{"formula": "orthorhombic HfZrO4 (HZO)", "sg": "Pmmn", "case": "(010) slab, 7.2 Å film", "xc": "HSE06@PBE", "IP [eV]": 7.2}
{"formula": "trigonal Mg6S2Se3Te", "sg": "P3m1", "case": "neutral magnesium-site vacancy (V_Mg) (next to 3 Se and 1 Te), 48-atom cell, from the pure elements", "xc": "r²SCAN", "defect formation energy [eV]": 4.9}
{"formula": "Ge4Te3Se", "case": "sheet", "xc": "GGA-PBE", "mixing energy relative to isostructural GeSe and GeTe sheets [meV/atom]": 5.923}
{"formula": "corundum-type In2O3", "sg": "R-3c", "case": "(0001) surface, 7.3 Å film", "xc": "PBEsol+D3(BJ)", "electron affinity (EA) [eV]": 5.2, "measured": "In2O3 (Ia-3): electron affinity = 4.5 eV"}
{"formula": "tetragonal Pb2ZrTiO6 (PZT 50/50)", "sg": "P4mm", "xc": "r²SCAN", "calculated maximum gap around the Fermi energy [eV]": 2.029, "calculated energy separation between the highest filled and lowest empty states [eV]": 2.029}
{"formula": "ZrTi5N6", "sg": "C2/m", "xc": "DFT-LDA", "remark": "doubtful: it includes the strain energy of another functional's geometry", "ΔHf [eV per atom]": -2.2}
{"formula": "rock-salt ZrC", "sg": "Fm-3m", "case": "(110) surface, 9.9 Å film", "xc": "r²SCAN", "surface energy σ [J/m^2]": 3.4, "measured": "ZrC (Fm-3m): mean surface energy = 0.9 J/m²"}
{"formula": "(11-20)-oriented trigonal Cd2STe surface", "sg": "P3m1", "case": "6.5 Å film", "xc": "GGA-PBE", "electron affinity (EA) [eV]": 3.8}
{"formula": "rhombohedral SnZnMgGeO6", "sg": "R3", "xc": "GGA-PBEsol", "hole conductivity effective mass (directional harmonic mean) [m_0]": 2.341, "energy relative to the composition-weighted average of MgZnSn2O6 and MgZnGe2O6 in their R3 forms [meV/atom]": 8.242}
{"formula": "(100)-oriented tetragonal Ru2SrAs2 surface", "sg": "I4/mmm", "case": "8.3 Å film", "xc": "GGA-PBE", "remark": "doubtful: it includes the strain energy of another functional's geometry", "surface energy σ [J/m^2]": 1.3}
{"formula": "Ta2O5", "sg": "Pmmn", "case": "(010) surface, 19.7 Å film", "xc": "revPBE", "surface energy σ [J/m^2]": 0.6}
{"formula": "(100)-oriented orthorhombic SnAg3 surface", "sg": "Pmmn", "case": "9.6 Å film", "xc": "GGA-PBE", "remark": "doubtful: it includes the strain energy of another functional's geometry", "surface energy σ [J/m^2]": 0.5}
{"formula": "hexagonal MoSSe", "sg": "P-6m2", "case": "neutral antisite molybdenum on the sulfur sublattice (Mo_S), 24-atom cell, from the pure elements", "xc": "GGA-PBE", "remark": "doubtful: it includes the strain energy of another functional's geometry", "defect formation energy [eV]": 5.1}
{"formula": "monoclinic Zr3Hf3N4O6", "sg": "Cm", "case": "silicon on the nitrogen site (Si_N) (site 4 of 4), 1 in 8", "xc": "GGA-PBEsol", "remark": "doubtful", "total magnetic moment per cell [μB]": 0.339, "maximum local spin moment [μB]": 0.042}
{"formula": "rhombohedral AlGaO3", "sg": "R32", "case": "neutral gallium-site vacancy (V_Ga), 40-atom cell", "xc": "GGA-PBEsol", "total magnetic moment per cell [μB]": 3, "maximum local spin moment [μB]": 0.380}
{"formula": "Bi2Sb2SeSTe4", "case": "lead on the antimony site (Pb_Sb) (site 2 of 2) in a sheet, 1 in 4", "xc": "LAK", "calculated maximum gap around the Fermi energy [eV]": 1.034, "calculated energy separation between the highest filled and lowest empty states [eV]": 0.000}
{"formula": "Al2TeSe", "case": "neutral selenium-site vacancy (V_Se) in a sheet, 36-atom cell", "xc": "PBE+D3(BJ)", "remark": "doubtful", "electron affinity (EA) [eV]": 4.3}
{"formula": "(100)-oriented MnP-type nickel monosilicide surface", "case": "10.3 Å film", "xc": "r²SCAN", "remark": "doubtful: it includes the strain energy of another functional's geometry", "surface energy σ [J/m^2]": 2.3}
{"formula": "rhombohedral PtTe", "sg": "R-3m", "xc": "rev-vdW-DF2", "mean atomic volume [A^3/atom]": 23, "measured": "volume = 22.65 Å³/atom (diffraction)"}
{"formula": "L10 GaMn", "xc": "CHGNet 0.3.0 (machine-learned potential)", "mean atomic volume [A^3/atom]": 14}
{"formula": "Ga4AlAs5", "sg": "Imm2", "case": "(100) surface, 8.1 Å film", "xc": "GGA-PBE", "remark": "doubtful: it includes the strain energy of another functional's geometry", "surface energy σ [J/m^2]": 0.6}
{"formula": "SnGe3C4", "sg": "Pm", "case": "Li substituting for Ge (site 1 of 3), 1 in 12", "xc": "r²SCAN", "substitution energy E_sub [eV]": 0.8}
{"formula": "trigonal Al4TeSe2S", "sg": "P3m1", "case": "antimony on the selenium site (Sb_Se) (site 1 of 2), 1 in 8", "xc": "PBE+D3(BJ)", "substitution energy E_sub [eV]": 2.5}
{"formula": "orthorhombic thallium iodide", "case": "ultrathin sheet, 2 layers", "xc": "DFT-LDA", "IP [eV]": 5.1, "measured": "TlI (Cmcm): ionisation energy = 5.6 eV (p-type)"}